First-principles data

We ran PBEsol on SiO2 [Ama2] (at 4 GPa) and found that its reciprocal of the direction-averaged inverse hole effective mass is 3.911 m₀.
We ran r2SCAN on Mo2W2PdPt7 [Pmm2] (+0.75% biaxial strain in the (001) plane) and found that its calculated VBM–CBM gap is 0.00 eV.
We ran PBEsol+DMFT on cubic V4N [Pm-3m] (in the Mn4N lattice) and found that its largest local d moment surviving at long times in the paramagnet is 0.259 μ_B, its largest instantaneous d-shell moment m_inst is 1.899 μ_B and its mass enhancement m*/m is 1.286.
We ran r2SCAN on Ag2Ga2SSe3 [P1] (P1 order with 50% unlike pairs) and found that its V/N is 23.8 Å3/atom.
We ran MACE-MPA-0 (machine-learned potential) on rhombohedral LaMoN2 [R-3m] (remark: without LO-TO splitting) and found that its top zone-centre optical mode is 492 cm⁻¹.
When MoN [P63/mmc] (-1.5% biaxial strain in the (11-20) plane) is calculated with TM, the calculated VBM–CBM gap is 0.00 eV. As measured, unstrained MoN (P63mc) has a band gap of 0 eV (a metal, no gap).
When SbS2 [C2/m] (+1.5% biaxial strain in the (001) plane) is calculated with LDA, the calculated direct gap Eg,dir is 1.131 eV.
We ran vdW-DF-C09 on tetragonal Li8Ge [I4/mmm] and found that its electronic DOS in a window of about ±0.2 eV centered on the Fermi energy is 0.342 states/eV per atom, its elastic stiffness constant C11 is 44.44 GPa, its elastic stiffness constant C12 is 3.44 GPa, its elastic stiffness constant C13 is 9.05 GPa, its elastic stiffness constant C33 is 52.14 GPa and its elastic stiffness constant C44 is 15.64 GPa.
When rhombohedral CaSnO3 [R-3] is calculated with HSE06, the calculated direct gap Eg,dir is 5.112 eV.
When monoclinic Ba2Pd2TeSeO12 [C2] is calculated with PBEsol, the lowest ω_opt(Γ) (< 0 if imaginary) is 51.78 cm⁻¹, the direction-averaged optical dielectric constant is 5.011 and the static refractive index n(0) averaged over directions is 2.239.
When orthorhombic KMg3CdP3 [Pmm2] is calculated with HSE06, the calculated direct gap Eg,dir is 2.134 eV.
When monoclinic NaNCO [Cm] is calculated with rVV10, the electron band mass is 0.65 m₀.
We ran HSEsol on monoclinic Rh3ReAs4 [Pm] (+1% isotropic strain within the (001) plane) and found that its V/N is 15.1 Å3/atom.
We ran HSE06 on rhombohedral RbAuF6 [R-3m] (remark: doubtful: two programs disagree under PBEsol) and found that its mean nearest-neighbour (NN) spacing is 2.045 Å, its cell parameter a is 7.896 Å and its mean Au-site bond distance (CN = 6) is 1.903 Å.
When monoclinic C26H8F4N4S2 [P2_1/c] (P = 0.5 GPa) is calculated with r²SCAN+D3(BJ), the reciprocal of the direction-averaged inverse hole effective mass is 2.830 m₀.
When Ca2HfFeO6 [Fm-3m] is calculated with rMS-RPBEl, the magnetic moment is 0.20 μ_B/atom.
When trigonal V3CrAl2C2 [P3m1] is calculated with LDA (remark: doubtful: it includes the strain energy of another functional's geometry), the formation enthalpy is -0.47 eV/atom.
We ran r2SCAN on hexagonal MoNi5 [P-62m] and found that its cell parameter a is 4.366 Å, its unit-cell edge length c is 4.069 Å, its crystal density is 9.626 g/cm3, its mean nearest-neighbour (NN) spacing is 2.490 Å, its minimum distance from Mo to its nearest neighbors is 2.521 Å and its distance from Mo to its farthest first-shell neighbor is 2.529 Å.
When Sc2GaAlN4 [I-4] is calculated with r2SCAN, the lowest ω_opt(Γ) (< 0 if imaginary) is 230.8 cm⁻¹, the direction-averaged optical dielectric constant is 5.692, the static refractive index n(0) averaged over directions is 2.386 and the double refraction (ne − no) is -0.023.
When monoclinic Na2AuGaF6 [C2/m] (-1% isotropic strain within the (100) plane) is calculated with HSE06, the calculated direct gap Eg,dir is 4.720 eV, the energy difference ΔE with respect to the unstrained lattice is 0.789 meV per atom and the avg. in-plane stress (+ = tension) is -0.533 GPa.
When HfFeNiSi2 [Cccm] is calculated with SevenNet-l3i5 (machine-learned potential), the lowest ω_opt(Γ) (< 0 if imaginary) is 68.27 cm⁻¹.
When orthorhombic Na2CdBr4 [Cmmm] (-2.25% uniaxial strain parallel to [001]) is calculated with HSE06 (remark: doubtful), the reciprocal of the direction-averaged inverse hole effective mass is 1.528 m₀.
We ran PBEsol on Y2PdZnO6 [R-3] and found that its formation enthalpy is -2.26 eV/atom.
When hexagonal Al2SnN [P6_3/mmc] (in the Sc2SnN lattice) is calculated with HSE06, the calculated VBM–CBM gap is 0.00 eV.